Formula, Space group, Theory, Volume [Å³ per atom], observed
Sc4SeTe5, Cm, rev-vdW-DF2, 28.2, -
Li4SiGeO6, Cm, DFT (PBEsol), 10.2, -
Mg3ZnSeS3, Amm2, DFT (PBEsol), 17.7, -
WVC, P3m1, TPSS, 11.6, -
scotlandite (lead sulphite), -, DFT (PBEsol), 14.5, volume 14.77 Å³/atom (diffraction)
Ga3AlN4, Cm, MACE-MPA-0 (machine-learned potential), 11.4, -
InSb3Te6, Cm, PBE+D3(BJ), 31.1, -
SnSiO4, P321, MACE-MPA-0 (machine-learned potential), 19.9, -